BLYP run on triclinic KAg2SbS3 (P-1, No. 2) finished: formation energy from the elements = -0.50 eV atom⁻¹
PBE0 run on monoclinic BaAl4Se7 (Pc, No. 7) finished: formation energy from the elements = -1.28 eV atom⁻¹
BEEF-vdW, with its ensemble's spread run on orthorhombic SrB4O7 (Pmn2_1, No. 31) finished: formation energy from the elements = -2.58 eV atom⁻¹ [observed: formation enthalpy -3332.6 kJ/mol (orthorhombic, 298 K)]
HSEsol run on rhombohedral CrF3 (R-3c, No. 167) finished: formation energy from the elements = -3.07 eV atom⁻¹ [observed: formation enthalpy -1113.9 kJ/mol, or -2.8862 eV/atom (298 K)]
r2SCANh run on cubic TmPt2 (Fd-3m, No. 227) finished: formation energy from the elements = -1.25 eV atom⁻¹
RPBE run on beta-Ga2Se3 finished: formation energy from the elements = -0.56 eV atom⁻¹ [observed: Ga2Se3 (phase not stated): formation enthalpy -406 kJ/mol]
r2SCAN+D4 run on rock-salt CaTe (Fm-3m, No. 225) finished: formation energy from the elements = -1.94 eV atom⁻¹ [observed: formation enthalpy -263.6 kJ/mol (B1, 298.15 K)]
r2SCAN+D3 run on monoclinic Ga2O3 finished: formation energy from the elements = -2.12 eV atom⁻¹ [observed: formation enthalpy -1089 kJ/mol (298 K, Kubaschewski thermochemical tables)]
DFT (PBE) run on rhombohedral LuCo3 (R-3m, No. 166) finished: formation energy from the elements = -0.21 eV atom⁻¹
DFT-LDA run on hexagonal LaCu2 (P6/mmm, No. 191) finished: formation energy from the elements = -0.15 eV atom⁻¹
BLYP run on Pd2HfGa (Fm-3m) finished: formation energy from the elements = -0.64 eV atom⁻¹
SCAN run on wurtzite CdSe finished: formation energy from the elements = -0.70 eV atom⁻¹ [observed: formation enthalpy -0.7359 eV/atom (α, 298.15 K, third-law evaluation of vapour pressures, Knudsen torsion effusion)]
DFT (PBEsol) run on tetragonal MnPt (P4/mmm, No. 123) finished: formation energy from the elements = -0.38 eV atom⁻¹
AM05 run on Heusler Mn2VAl (Fm-3m) finished: formation energy from the elements = -0.31 eV atom⁻¹
SCAN run on monoclinic Sr2CaWO6 (P2_1/c, No. 14) finished: formation energy from the elements = -3.05 eV atom⁻¹
RPA run on orthorhombic YCu2 (Imma, No. 74), at the r²SCAN equilibrium geometry finished: formation energy from the elements = -0.23 eV atom⁻¹